Simulation summary

QSGW gives hexagonal MgMoN2 in P63/mmc a calculated smallest direct gap of 2.385 eV.
hybrid DFT (HSE06) gives monoclinic Au2CdGeS3Se in Cm a calculated smallest direct gap of 1.431 eV.
rVV10 gives monoclinic C28H16N2 in C2/c (at 3 GPa) a calculated smallest direct gap of 1.430 eV.
SCAN0 gives monoclinic AsMg2P3Pb2 in C2 a calculated smallest direct gap of 1.747 eV.
r2SCAN+D3(BJ) predicts that orthorhombic HfSe3 in Cmcm (+1% biaxial strain in the (010) plane) has a calculated smallest direct gap of 0.896 eV.
rev-vdW-DF2 predicts that Zr2TiPtS8 in P2/m (+3.6% uniaxial strain along [010]) (remark: doubtful: the gap is so narrow that the bands may be crossed or inverted) has a calculated smallest direct gap of 0.313 eV.
vdW-DF3-opt1 gives tetragonal ordered Hg0.25Zn0.75Te in I-42m a calculated smallest direct gap of 0.591 eV.
B3LYP gives rhombohedral Hg2Mg2S3Se in R3m a calculated smallest direct gap of 1.483 eV.
PBEsol+SOC gives vacancy-ordered double perovskite Cl6Cs2Te a calculated smallest direct gap of 2.749 eV.
PBE0 predicts that monoclinic ordered Zr0.5Ti0.5O2 in C2/m has a calculated smallest direct gap of 5.336 eV. When Zr0.5Ti0.5O2 (alloy, Pbcn) is measured, the band gap is 3.65 eV (diffuse reflectance at room temperature).
GFN1-xTB (tight binding) predicts that trigonal Pt3S3Se7Zr2 in P3m1 (remark: doubtful: the gap is so narrow that the bands may be crossed or inverted) has a calculated smallest direct gap of 0.175 eV.
GW (G0W0@r2SCAN) gives orthorhombic Al4AsInSb4 in Imm2 a calculated smallest direct gap of 1.843 eV.
DFT (LDA) predicts that trigonal C2SiZr in P3m1 (+1.5% biaxial strain in the (0001) plane) has a calculated smallest direct gap of 0.442 eV.
evGW0@r2SCAN predicts that triclinic C12H10I2ZnN2O4 in P-1 has a calculated smallest direct gap of 4.430 eV.
rMGGAC gives triclinic C24H10F24N10Rh2 in P-1 a calculated smallest direct gap of 3.127 eV.
HSE06+D3 predicts that triclinic C6H5BrN2 in P-1 has a calculated smallest direct gap of 3.036 eV.
DFT (r2SCAN) gives Ag7Zr6F31 in R-3 (+1% uniaxial strain along [11-20]) a calculated smallest direct gap of 3.297 eV.
hybrid DFT (HSE06) gives trigonal AgCdNaSSe in P3m1 (+3% uniaxial strain along [1-100], other dimensions held) a calculated smallest direct gap of 0.650 eV.
N12-SX predicts that trigonal AgLuMo2O8 in P-3m1 has a calculated smallest direct gap of 4.875 eV. In the lab, AgLuMo2O8 (scheelite-type, I41/a) shows a band gap of 3.08 eV.
SOGGA11-X gives orthorhombic Br3CsPb a calculated smallest direct gap of 5.407 eV and a median optical transition energy of 9.045 eV.
DD-RSH-CAM gives rhombohedral H6RhY in R-3m a calculated smallest direct gap of 3.054 eV.
HSE06+D3 predicts that Sn3Zr2SSe9 in P3m1 (+3% uniaxial strain along [11-20], other dimensions held) has a calculated smallest direct gap of 1.657 eV, a strain energy per atom of 7.530 meV/atom and a uniaxial stress (tension positive) of 3.017 GPa.
DSH predicts that Mg2HgZnTe4 in Cm has a calculated smallest direct gap of 2.059 eV.
hybrid DFT (HSE06) gives triclinic GeS10SiTl4 in P1 (on the lattice of In4SiGeS10) a calculated smallest direct gap of 1.986 eV.